| formula | space group | system | functional | remark | result | observed |
|---|---|---|---|---|---|---|
| B2 AgSc | Pm$\bar{3}$m | - | r2SCAN | - | elastic stiffness c44 47.39 GPa; ν (Hill average) 0.322; polycrystalline P-wave velocity 4.641 km/s; transverse wave speed c$_{T}$ in a polycrystalline solid 2.378 km/s; θ$_{D}$ from elastic constants 292.2 K | - |
| tetragonal hafnium niobium nitride HfNbN$_{2}$ | P4/mmm | with the lattice vectors of HfZrN$_{2}$ | PET-OMat-S (machine-learned potential) | - | elastic stiffness c44 68.55 GPa; ν (Hill average) 0.303; polycrystalline P-wave velocity 5.849 km/s; transverse wave speed c$_{T}$ in a polycrystalline solid 3.110 km/s; θ$_{D}$ from elastic constants 453.4 K | - |
| wurtzite CdO | P6$_{3}$mc | - | SevenNet-0 (machine-learned potential) | - | elastic stiffness c44 17.60 GPa; ν (Hill average) 0.402; polycrystalline P-wave velocity 4.227 km/s; transverse wave speed c$_{T}$ in a polycrystalline solid 1.712 km/s; θ$_{D}$ from elastic constants 224.3 K | CdO (Fm-3m): Debye temperature 450 K |
| Al4Cr3C6 | R-3m | - | PET-OMat-S (machine-learned potential) | - | elastic stiffness c44 116.3 GPa | - |
| trigonal EuGeSb$_{2}$ | P3m1 | - | SevenNet-l3i5 (machine-learned potential) | doubtful: it relaxed to a cell whose proportions differ from the given one's by over 8% | elastic stiffness c44 2.68 GPa; ν (Hill average) 0.402; polycrystalline P-wave velocity 2.289 km/s; transverse wave speed c$_{T}$ in a polycrystalline solid 0.925 km/s; θ$_{D}$ from elastic constants 93.26 K | - |
| trigonal cadmium copper oxide CdCu$_{2}$O$_{3}$ | P3m1 | - | SevenNet-l3i5 (machine-learned potential) | - | elastic stiffness c44 7.73 GPa | - |
| Pd | - | - | PBE | - | elastic stiffness c44 64.00 GPa; ν (Hill average) 0.382; polycrystalline P-wave velocity 4.437 km/s; transverse wave speed c$_{T}$ in a polycrystalline solid 1.941 km/s; θ$_{D}$ from elastic constants 262.9 K | C44 71.73 GPa (single crystal, 300 K), Poisson's ratio 0.39 (296 K, annealed), longitudinal speed of sound 4.57 km/s (ultrasonic), transverse speed of sound 1900 m/s (fcc), Debye temperature 275 K (from elastic constants, elastic constants extrapolated to 0 K) |
| Zn6S4SeTe | P3m1 | - | SevenNet-0 (machine-learned potential) | - | elastic stiffness c44 19.99 GPa; ν (Hill average) 0.336; polycrystalline P-wave velocity 4.542 km/s; transverse wave speed c$_{T}$ in a polycrystalline solid 2.259 km/s; θ$_{D}$ from elastic constants 268.4 K | - |
| rhombohedral ordered In$_{0.75}$Ga$_{0.25}$H$_{3}$ | R$\bar{3}$m | - | LDA | - | elastic stiffness c44 21.26 GPa; ν (Hill average) 0.181; polycrystalline P-wave velocity 4.558 km/s; transverse wave speed c$_{T}$ in a polycrystalline solid 2.844 km/s; θ$_{D}$ from elastic constants 376.3 K | - |
| cubic CoAl intermetallic | Pm$\bar{3}$m | with the lattice vectors of RuAl | LDA | - | elastic stiffness c44 88.85 GPa; largest atomic spin magnetic moment 0.000 μ_B; ν (Hill average) 0.196; polycrystalline P-wave velocity 5.818 km/s; transverse wave speed c$_{T}$ in a polycrystalline solid 3.577 km/s; θ$_{D}$ from elastic constants 500.5 K | unstrained CoAl (Pm-3m): Debye temperature 630 K (calorimetric, adiabatic low-temperature calorimetry) |
| rhombohedral scandium aluminum oxide ScAlO$_{3}$ | R3c | - | SevenNet-l3i5+D3(BJ) (machine-learned potential) | - | elastic stiffness c44 100.7 GPa; ν (Hill average) 0.282; polycrystalline P-wave velocity 8.965 km/s; transverse wave speed c$_{T}$ in a polycrystalline solid 4.940 km/s; θ$_{D}$ from elastic constants 765.1 K | ScAlO3 (perovskite, Pnma): longitudinal speed of sound 10.08 km/s (isotropic aggregate value), transverse speed of sound 5.72 km/s (isotropic aggregate) |
| trigonal ordered Hg$_{0.5}$Zn$_{0.5}$Se | P3m1 | - | LDA | doubtful | elastic stiffness c44 18.00 GPa; ν (Hill average) 0.354; polycrystalline P-wave velocity 3.528 km/s; transverse wave speed c$_{T}$ in a polycrystalline solid 1.677 km/s; θ$_{D}$ from elastic constants 192.5 K | - |
| rhombohedral N$_{8}$Si$_{3}$Zr$_{3}$ | R3 | - | PET-MAD-S 1.6 (machine-learned potential) | - | elastic stiffness c44 73.65 GPa; ν (Hill average) 0.282; polycrystalline P-wave velocity 7.685 km/s; transverse wave speed c$_{T}$ in a polycrystalline solid 4.238 km/s; θ$_{D}$ from elastic constants 619.2 K | - |
| InCuTa2O6 | R32 | - | MACE-MPA-0 (machine-learned potential) | - | elastic stiffness c44 34.13 GPa; ν (Hill average) 0.318; polycrystalline P-wave velocity 4.553 km/s; transverse wave speed c$_{T}$ in a polycrystalline solid 2.352 km/s; θ$_{D}$ from elastic constants 336.5 K | - |
| Al5PAs4 | R3m | - | PET-MAD-S 1.6 (machine-learned potential) | - | elastic stiffness c44 36.07 GPa | - |
| trigonal titanium niobium molybdenum nitride TiNb$_{2}$MoN$_{4}$ | P3m1 | - | PET-MAD-S 1.6 (machine-learned potential) | - | elastic stiffness c44 198.9 GPa; ν (Hill average) 0.209; polycrystalline P-wave velocity 8.002 km/s; transverse wave speed c$_{T}$ in a polycrystalline solid 4.854 km/s; θ$_{D}$ from elastic constants 732.2 K | - |